Simulation summary

Na3Sm2B3O9 (Ima2, No. 46); r²SCAN; formation energy from the elements: -2.88 eV per atom
TlPbBi (P-6m2); r²SCAN; formation energy from the elements: 0.08 eV per atom
GaLiTeS (Pna21, No. 33); r²SCAN; formation energy from the elements: -0.95 eV per atom
Tl3(HSeO3)(SeO4)·2H2O (P1, No. 1); r2SCAN+rVV10; formation energy from the elements: -0.95 eV per atom
Pd7NaH2 (Fm-3m, No. 225); r²SCAN; formation energy from the elements: -0.10 eV per atom
MgPdSn (Pnma); r²SCAN; formation energy from the elements: -0.51 eV per atom
CuPt (P-6m2, No. 187); r²SCAN; formation energy from the elements: -0.16 eV per atom
TaSn2ScO6 (R3m, No. 160); r²SCAN; formation energy from the elements: -2.52 eV per atom
Zn2Te (Fm-3m, No. 225); r2SCAN+rVV10; formation energy from the elements: 0.25 eV per atom
Ti3O2F (P4/mmm, No. 123); r²SCAN; formation energy from the elements: -2.58 eV per atom
HIO (Pnma, No. 62); r2SCAN+D4; formation energy from the elements: -0.49 eV per atom
AlLuB2O6 (C2/c, No. 15); PBE0; formation energy from the elements: -3.01 eV per atom
TiHfNCl2 (P3m1, No. 156); r2SCAN+rVV10; formation energy from the elements: -1.93 eV per atom
VCaO2F3 (Cc, No. 9); r²SCAN; formation energy from the elements: -3.32 eV per atom
Nb3AsTeI5 (Pm, No. 6); LDA; formation energy from the elements: -0.47 eV per atom
WSeS (R3m, No. 160); r2SCAN+rVV10; formation energy from the elements: -0.76 eV per atom
Ba2NH (P-3m1, No. 164); r2SCAN+rVV10; formation energy from the elements: -0.73 eV per atom
Tl4TbNa3 (R32, No. 155); r²SCAN; formation energy from the elements: -0.27 eV per atom
MgCrO4 (Cmcm); r2SCAN+rVV10; formation energy from the elements: -2.31 eV per atom [experimental value: MgCrO4 (phase not stated): formation enthalpy -321.1 kcal/mol (298 K)]
In2Mg3N4 (C2, No. 5); r²SCAN; formation energy from the elements: -0.39 eV per atom
CsPbCO3F (P-6m2, No. 187); r²SCAN; formation energy from the elements: -1.93 eV per atom
shandite-type In2Ni3Se2; r²SCAN; formation energy from the elements: -0.36 eV per atom
AgPd3Ba2 (P63/mmc, No. 194); r²SCAN; formation energy from the elements: -0.51 eV per atom
CoCuGd2O6 (R-3, No. 148); r2SCAN+U; formation energy from the elements: -2.38 eV per atom
PbSiO4 (I41/amd); r²SCAN; formation energy from the elements: -1.86 eV per atom
Mg2Cu (Pnma); LDA; formation energy from the elements: 0.01 eV per atom [experimental value: Mg2Cu (Fddd): formation enthalpy -29.41 kJ/mol (calorimetry)]
CuBiO2 (R-3m, No. 166); HSE06; formation energy from the elements: -0.79 eV per atom
Sr2Na2TeS4 (C2/m, No. 12); r²SCAN; formation energy from the elements: -1.45 eV per atom
baddeleyite-type NbON (P21/c, No. 14); r²SCAN; formation energy from the elements: -1.99 eV per atom
Sn2PdRhSc (P3m1, No. 156); r²SCAN; formation energy from the elements: -0.71 eV per atom
4H-SnS2 (P63mc, No. 186); r2SCAN+rVV10; formation energy from the elements: -0.52 eV per atom [experimental value: SnS2 (hexagonal, P-3m1): formation enthalpy -153.6 kJ/mol (298.15 K)]
AuCs2P (Cmcm, No. 63); r2SCAN+rVV10; formation energy from the elements: -0.59 eV per atom